First-principles data

When Fe3Co5 [Pm] is calculated with EAM (force field) (remark: doubtful), the minimum optical phonon frequency ω_min at the Γ point (imaginary modes negative) is 39.96 cm⁻¹.
When IrRh₂Sn [I4/mmm] (+2.4% uniaxial strain along [001]) is calculated with GGA-PBEsol, the volume per atom is 15 Å3/atom.
We ran PBEsol0 on wurtzite InSb [P63mc] (at 3 GPa) and found that its computed band-gap energy is 0.9 eV. Measurements on InSb (zincblende, F-43m) at ambient pressure find a band gap of 0.18 eV (298 K).
When GaAlO₃ [R3m] is calculated with GGA-PBE, the harmonic mean of the directional hole effective masses is 0.751 m_0.
We ran GGA-PBE on RhPtCu2 [P4/mmm] and found that its N(E) within ~0.2 eV of E_F is 1.534 states/eV per atom, its average v_F is 2.442 10⁵ m/s, its spin polarization near the Fermi level is -12.42 % and its maximum atom-resolved spin moment is 0.295 Bohr magnetons.
When PbCdTe₂ [P3m1] is calculated with DFT-LDA (remark: without LO-TO splitting), the maximum zone-center phonon frequency (no LO-TO splitting) is 151 cm⁻¹.
We ran GGA-PBE on beta-lead difluoride (+1.5% shear strain between [110] and [001]) (remark: without LO-TO splitting) and found that its maximum zone-center phonon frequency (no LO-TO splitting) is 238 cm⁻¹. Experimentally, unstrained PbF2 (Fm-3m) has a highest zone-centre phonon of 257 cm⁻¹ (300 K, Raman scattering).
We ran PBE0@PBE on Mg₃CdZn₂Te₆ [P3m1] and found that its computed lowest direct band-gap energy E_dir is 2.651 eV.
When bcc iridium is calculated with SevenNet-l3i5 (machine-learned potential), the total energy with respect to the face-centered cubic phase is 168.1 meV atom⁻¹.
When Ir₃NiSi₄ [R3] is calculated with PET-OMat-S (machine-learned potential), the minimum optical phonon frequency ω_min at the Γ point (imaginary modes negative) is 92.06 cm⁻¹.
We ran GGA-PBE on Ag₂CoBi [Fm3̄m] (on the lattice of Ag2CoSn) and found that its maximum atom-resolved spin moment is 1.336 Bohr magnetons.
We ran GGA-PBEsol on ordered Ta₁.₅Nb₀.₅O₅ [Pmm2] and found that its harmonic mean of the directional hole effective masses is 1.783 m_0.
When TaWS₂Se₂ [P3m1] is calculated with PBE+D3(BJ), the unit-cell parameter a is 3.286 Å, the lattice constant c is 24.78 Å, the ρ_calc is 8.412 g/cc, the mean distance to the closest neighbouring atom is 2.491 Å, the shortest bond length from W to its first coordination sphere is 2.425 Å and the maximum first-shell W–neighbour separation r_max is 2.546 Å.
We ran GGA-PBE on Zn2TiGeO6 [R3] and found that its total (electronic + ionic) dielectric constant is 23.
We ran SevenNet-l3i5 (machine-learned potential) on MoAl₃ [I4/mmm] (-0.8% uniaxial strain along [110]) and found that its volume per atom is 15 Å3/atom. Experiment gives unstrained MoAl3 (Cm) a volume of 15.11 Å³/atom (diffraction).
We ran GGA-PBEsol on Sr₂NbTiO₆ [P4/mmm] (+1% biaxial strain in the (001) plane) and found that its relative change in the (001) interplanar spacing is -0.512 %.
When SrAuMnAs₂ [I4̄m2] (+5.4% shear strain between [001] and [100]) is calculated with GGA-PBEsol, the mean distance to the closest neighbouring atom is 2.693 Å, the shortest bond length from Mn to its first coordination sphere is 2.543 Å and the maximum first-shell Mn–neighbour separation r_max is 2.620 Å.
We ran rSCAN on BaYAs [I4/mmm] (+2% biaxial strain in the (110) plane) and found that its N(E) within ~0.2 eV of E_F is 0.922 states/eV per atom.
We ran PBEsol+D3(BJ) on Ca₂NI [R3̄m] (-2% uniaxial strain along [11-20]) and found that its volume per atom is 21 Å3/atom.
When TaCoB [Pmmn] is calculated with GGA-PBE, the unit-cell parameter a is 3.292 Å, the lattice parameter b is 16.95 Å and the lattice constant c is 5.880 Å.
We ran r²SCAN on MgZnO2 [R3m] (-2.25% biaxial strain in the (10-10) plane) (remark: doubtful) and found that its harmonic mean of the directional hole effective masses is 0.827 m_0.
We ran GGA-PBE on In₂ScAlN₄ [Cm] (on the lattice of In2GaAlN4) and found that its computed lowest direct band-gap energy E_dir is 1.523 eV.
When ordered Cd₀.₅Zn₀.₅S [P3m1] is calculated with GGA-PBEsol (remark: without LO-TO splitting), the maximum zone-center phonon frequency (no LO-TO splitting) is 326 cm⁻¹.
We ran GGA-PBE on an atomically thin sheet of tantalum diselenide (on the lattice of TaS2) and found that its N(E) within ~0.2 eV of E_F is 0.888 states/eV per atom.
When CoNi2WO6 [R3] is calculated with SevenNet-l3i5 (machine-learned potential), the Hill shear modulus is 59.94 GPa, the Hill-averaged Young's modulus is 157.0 GPa, the elastic modulus C11 is 240.9 GPa, the elastic modulus C12 is 105.1 GPa, the elastic modulus C13 is 89.80 GPa and the elastic modulus C33 is 195.7 GPa.
We ran PBE0 on YSc₄N₅ [C2/m] (-1% biaxial strain in the (001) plane) and found that its computed lowest direct band-gap energy E_dir is 2.463 eV.
We ran LAK on Ag₃In [P3̄m1] and found that its computed band-gap energy is 0.0 eV.
When LaSb₅O₁₂ [R3̄m] (+1% biaxial strain in the (0001) plane) is calculated with GGA-PBEsol, the volume per atom is 14 Å3/atom. When unstrained LaSb5O12 (R-3m) is measured, the volume is 13.96 Å³/atom (293 K, diffraction).
We ran GGA-PBEsol on MgZnCo4O8 [F-43m] and found that its electron effective mass m* is 0.79 m_0.
We ran GGA-PBEsol on Si₅CGe₄ [R3m] (+2% uniaxial strain along [0001]) and found that its volume per atom is 19 Å3/atom.
We ran r2SCAN+D3(BJ) on GaB₅As₆ [Pmm2] and found that its volume per atom is 15 Å3/atom.
When LuGaAl₂O₆ [R3] is calculated with GGA-PBE, the ρ_calc is 6.508 g/cc, the mean distance to the closest neighbouring atom is 1.930 Å, the unit-cell parameter a is 5.107 Å, the lattice constant c is 13.38 Å and the mean bond length between the Ga site and its 6 nearest neighbours is 2.048 Å.